First-principles data

Within PBEsol, a two-dimensional crystal of GaInSe2 (-0.75% biaxial strain in its plane) is found to have a calculated E_gap of 1.51 eV.

trigonal Ge3Sn (P-3m1) (+1.6% biaxial strain in the (0001) plane, other dimensions held) was studied in PBE0 (remark: doubtful: the step to a band edge, which was taken from another method's bands, may not hold here), where its calculated E_gap equals 0.55 eV.

orthorhombic GeSi5 (Pmma) (at 3 GPa) was studied in PBEsol, where its calculated E_gap equals 0.43 eV.

tetragonal Ti2CsP2 (I4/mmm) (on the lattice of CsMn2P2) was studied in PBE, where its calculated E_gap equals 0.00 eV.

Within HSE06@PBE, rhombohedral CdB2ZrO6 (R-3) (+2% biaxial strain in the (0001) plane, other dimensions held) is found to have a calculated E_gap of 5.09 eV.

Within PBEsol, monoclinic BiTl2SbSe4 (C2/m) (+1% biaxial strain in the (010) plane) is found to have a calculated E_gap of 0.00 eV.

Within BLYP, trigonal Ca3SiSe (P3m1) is found to have a calculated E_gap of 0.91 eV.

Within HSE06, wurtzite indium(III) arsenide is found to have a calculated E_gap of 0.28 eV. Measurements on InAs (wurtzite, P63mc) find a band gap of 0.48 eV (nanostructure, 10 K, polarized photocurrent spectroscopy).

Within LAK, Zr2Nb3CN4 (Immm) is found to have a calculated E_gap of 0.00 eV.

cubic Al2RhRu (Fm-3m) (on the lattice of RuCoAl2) was studied in PBE, where its calculated E_gap equals 0.00 eV.

face-centered cubic cobalt (+1.5% uniaxial strain along [111], other dimensions held) was studied in r2SCAN, where its calculated E_gap equals 0.00 eV. When unstrained Co (A1, Fm-3m) is measured, the band gap is 0 eV (metallic, no gap).

orthorhombic AlInSb2 (Pmn21) (+1.5% biaxial strain in the (100) plane, other dimensions held) was studied in LAK, where its calculated E_gap equals 0.90 eV.